DFT results

Mg3CdSe4 (space group Pmn21, No. 31); r²SCAN; formation energy -1.29 eV atom⁻¹
Ba6IrO2 (space group C2/c, No. 15); r²SCAN; formation energy -1.29 eV atom⁻¹
Mg2NiIrO6 (space group R3, No. 146); r2SCAN+U; formation energy -1.80 eV atom⁻¹
CdMn7O12 (space group Im-3); r²SCAN; formation energy -1.98 eV atom⁻¹
BiScSe (space group P4/nmm, No. 129); r²SCAN; formation energy -1.16 eV atom⁻¹
B2 YIr (space group Pm-3m); revTPSS; formation energy -0.69 eV atom⁻¹ [measured: formation enthalpy = -132 kJ/mol (powder, direct synthesis calorimetry at 1473 K)]
Cu2CdSiSe4 (space group Pmn21); GGA-PBEsol; formation energy -0.36 eV atom⁻¹
Heusler Ru2TaGa (space group Fm-3m, No. 225); r²SCAN; formation energy -0.66 eV atom⁻¹
RbNa2NbO4 (space group P21/m); r²SCAN; formation energy -2.34 eV atom⁻¹
PbSb2O6-type CaSb2O6; r²SCAN; formation energy -2.06 eV atom⁻¹
HfNi6Si4 (space group R-3m, No. 166); r²SCAN; formation energy -0.55 eV atom⁻¹
ScNiSn (space group P-62m, No. 189); r2SCAN+rVV10; formation energy -0.68 eV atom⁻¹
Ra5Ga6O14 (space group Cmc21); HSE06; formation energy -2.26 eV atom⁻¹
LiScW2O8 (space group C2/c, No. 15); r²SCAN; formation energy -2.72 eV atom⁻¹
SrCa2F6 (space group I4/mmm); r2SCAN+rVV10; formation energy -4.27 eV atom⁻¹
La2Au17 (space group R-3m, No. 166); r²SCAN; formation energy -0.33 eV atom⁻¹